First-principles data

Compound	Space group	Case	Theory	Remark	Result	measured
aluminum diboride (AlB2)	#191	-	HLE17	-	mean density of states in a window of roughly ±0.4 eV centred on EF 0.125 states/eV per atom	-
ZrTe	P-6m2	-	WC	-	volume 23 Å³/atom	volume = 23.68 Å³/atom (diffraction)
Cd1 Mg1 N1 Sc1	#10	superlattice period 3 + 3	r2SCAN	-	ΔEf 0.0 eV per atom	-
Al1 Ga1 Se3	#25	superlattice period 2 + 2	PET-MAD-S 1.6 (machine-learned potential)	-	ΔEf -0.9 eV per atom	-
ordered Nb3Te0.5S0.5	#200	superlattice period 1 + 1	HSE06	-	volume 17 Å³/atom	-
Be1 Cd1 Mg1 S1 Se2	#31	superlattice period 2 + 2	CAM-B3LYP	-	theoretical band-gap energy 5.6 eV	-
LiCuGeSe3	P1	1 + 1 superlattice	r2SCAN	doubtful: it includes the strain energy of another functional's geometry	ΔEf -0.6 eV per atom	-
LaZnAl2Ge	I4mm	-	revTPSS	-	mean density of states in a window of roughly ±0.4 eV centred on EF 0.447 states/eV per atom	-
B1 Li1 Se2	#122	-	r2SCAN	-	photon energy at which the absorption coefficient reaches 10 μm⁻¹ 4.171 eV; power reflection coefficient at 589 nm 19.86 %; RI at 589 nm 2.608; extinction coefficient at 589 nm 0.000; RI at 193 nm 2.559; extinction coefficient at 193 nm 2.478	-
YScAu2Cd2	P4mm	2 + 2 superlattice	r2SCAN	-	theoretical band-gap energy 0.0 eV	-
Ge1 Ru2 Si1 Zr1	#59	superlattice period 2 + 2	PBEsol	doubtful: the k-mesh, or the interpolation on it, may be too coarse	mean density of states in a window of roughly ±0.4 eV centred on EF 0.491 states/eV per atom	-
Ca1 N1 Rh1 Si1	#129	-	r2SCAN	-	volume 16 Å³/atom	-